DFT results

Task: estimate the DFT-PBEsol result for MgSb2TiS6 (R3).
Answer: atomic volume 21.6 A^3/atom

As measured, LaOBiS2 (P4/nmm) has a band gap of 1.1 eV (layered BiS2-type, ceramic, 300 K, ultraviolet photoemission).
Q: What does HSE03 give for LaOBiS2 (P4/nmm)?
A: The calculated minimum direct energy gap is 1.184 eV.

Task: estimate the SevenNet-l3i5 (machine-learned potential) result for TiMgGeO5 (Amm2) (+1.2% biaxial strain in the (010) plane).
Answer: ΔE vs. the undeformed cell 2.078 meV/atom and avg. in-plane stress (+ = tension) 2.364 GPa

Measurements on unstrained TiO2 (anatase, I41/amd) find a band gap of 3.2 eV (bulk).
Task: estimate the GW (G0W0@PBEsol) result for anatase (titanium(IV) oxide) (+1% uniaxial strain along [110]).
Answer: calculated band-gap energy 3.66 eV

Q: What does DFT-PBEsol give for NbBiO2 (R-3m) (on the lattice of ScNbO2)?
A: The DOS within ~0.2 eV of EF is 0.307 states/eV per atom and the mean Fermi velocity ⟨vF⟩ is 3.496 10⁵ m/s.

In the lab, CdCl2 (R-3m) shows a band gap of 6.4 eV (single crystal, near-normal-incidence reflectance).
Q: What does DFT (r2SCAN) give for cadmium dichloride (I-42d)?
A: The calculated minimum direct energy gap is 3.887 eV.

Q: What does DFT-PBEsol give for Zn5Cd2CaO8 (P3m1)?
A: The E_f is -1.47 eV atom⁻¹.

Task: estimate the GW (G0W0@PBE) result for AuBr (P42/ncm).
Answer: calculated band-gap energy 2.55 eV

Task: estimate the MACE-MPA-0 (machine-learned potential) result for SrCs3 (Pm-3m).
Answer: modulus of rigidity (Hill average) 1.75 GPa, Young's modulus (Voigt–Reuss–Hill average) 4.46 GPa, elastic modulus C11 4.72 GPa, elastic modulus C12 2.58 GPa, elastic modulus C44 2.44 GPa and Hill-averaged Poisson ratio 0.274

Task: estimate the r2SCAN+rVV10 result for ordered Cd1.5Mg0.5CuO3 (P31m).
Answer: calculated band-gap energy 0.00 eV

Q: What does DFT-PBE give for wurtzite aluminium nitride (-0.5% biaxial strain in the (0001) plane)?
A: The ΔE vs. the undeformed cell is 0.793 meV/atom and the avg. in-plane stress (+ = tension) is -2.294 GPa.

Task: estimate the DFT-PBEsol result for Nb2TaHfN4 (P2/m) (at 5 GPa).
Answer: DOS within ~0.2 eV of EF 0.375 states/eV per atom

Q: What does PW91 give for cubic CaZrO3 (Pm-3m) (on the lattice of SrZrO3)?
A: The effective mass of electrons is 0.53 m_e.

As measured, BeF2 (P3121) has a volume of 11.21 Å³/atom (100 K, diffraction).
Q: What does DFT-PBE give for α-quartz beryllium difluoride (P3_121) (remark: doubtful)?
A: The atomic volume is 11.9 A^3/atom.

Task: estimate the DFT-PBE result for W6C5 (C2/m) (+0.5% uniaxial strain along [100]).
Answer: DOS within ~0.4 eV of EF 0.351 states/eV per atom, ΔE vs. the undeformed cell 0.438 meV/atom and axial stress under uniaxial loading (tensile positive) 2.354 GPa

Q: What does PBE+U give for Na3CoNi4O8 (C2/m)?
A: The calculated gap between occupied and unoccupied bands at the sampled k-points (may overestimate the band gap, reported as 0 below 0.1 eV) is 0.00 eV.

Q: What does DFT-PBE give for Ru2NbTi (P4/mmm)?
A: The DOS within ~0.2 eV of EF is 0.817 states/eV per atom and the mean Fermi velocity ⟨vF⟩ is 3.355 10⁵ m/s.

Task: estimate the rev-vdW-DF2 result for a sheet of GeSc2Se2Te2 (-0.5% biaxial strain in its plane).
Answer: calculated band-gap energy 0.00 eV

Q: What does PET-OMAD-S+D3(BJ) (machine-learned potential) give for ordered Ba0.5Sr0.5HfO3 (P4/mmm) (+1% uniaxial strain along [110])?
A: The ΔE vs. the undeformed cell is 1.041 meV/atom and the axial stress under uniaxial loading (tensile positive) is 2.402 GPa.

Q: What does DFT-PBEsol give for GaAlO3 (R32)?
A: The ρ_calc is 5.246 g/cm^3, the average nearest-neighbor distance is 1.898 Å, the unit-cell parameter a is 4.896 Å, the cell parameter along the c axis is 13.24 Å and the Al-site bond length averaged over the 6 nearest neighbours is 1.929 Å.

Q: What does DFT-PBEsol give for CsLiTa2O6 (Pmm2)?
A: The softest optical mode frequency at q = 0 (negative if unstable) is 65.06 cm⁻¹.

Task: estimate the DFT-PBEsol result for ordered Zr2Al0.5In0.5N (P-6m2).
Answer: atomic volume 16.6 A^3/atom

Q: What does DFT-PBEsol give for MnCoS (F-43m)?
A: The atomic volume is 12.7 A^3/atom.

Q: What does rev-vdW-DF2 give for InB5As6 (Amm2) (at 3 GPa)?
A: The atomic volume is 18.2 A^3/atom.